Calculated properties

sphalerite-type CdTe, under biaxial strain of -2% in the (111) plane | Stillinger-Weber (force field) | mean atomic volume: 33 Å3/atom [experiment: unstrained CdTe (F-43m): volume = 34.01 Å³/atom (diffraction)]
intermetallic RuRhPtAl₃ [Amm2], under biaxial strain of +3% in the (001) plane | HSE12 | theoretical Eg: 0.0 eV
ordered HgS₀.₈Te₀.₂ [I4̄] | HSE06 hybrid DFT | theoretical minimum direct energy gap: 0.226 eV
pyrite-type PtSb₂, under biaxial strain of -2.25% in the (001) plane | DFT-LDA | min. optical phonon freq. at Γ (imag. as negative): 74.83 cm⁻¹
Nb4ZnC2P [P-6m2] | r²SCAN+SOC | ΔEf: -0.7 eV atom⁻¹
intermetallic Ti₆Zn₂Al₃In [I4mm] | DFT (PBEsol) | ΔEf: -0.3 eV atom⁻¹
Al2Ga3BP6 [Pmm2] | DFT (PBEsol) | vL (polycrystal): 7.015 km/s | aggregate shear-wave velocity VS: 4.026 km/s | elastic Debye temperature θD: 502.2 K
intermetallic Ba₂Au₂In [Immm] | r²SCAN+SOC | ΔEf: -0.7 eV atom⁻¹
Li₂ZnSiSe₄ [I4̄], keeping the Li₂CdSiSe₄ lattice | r²SCAN50 | theoretical minimum direct energy gap: 6.160 eV
intermetallic Co₂Ni₄Pt₃ [C2/m] | r²SCAN+rVV10 | mean atomic volume: 12 Å3/atom
palladium sulfide Pd₃S [Cmcm] | HSE06 hybrid DFT (remark: without LO-TO splitting) | highest phonon wavenumber at q = 0 (without LO–TO splitting): 370 cm⁻¹
intermetallic RuCuAl [I4mm] | DFT (PBEsol) (remark: without LO-TO splitting) | highest phonon wavenumber at q = 0 (without LO–TO splitting): 305 cm⁻¹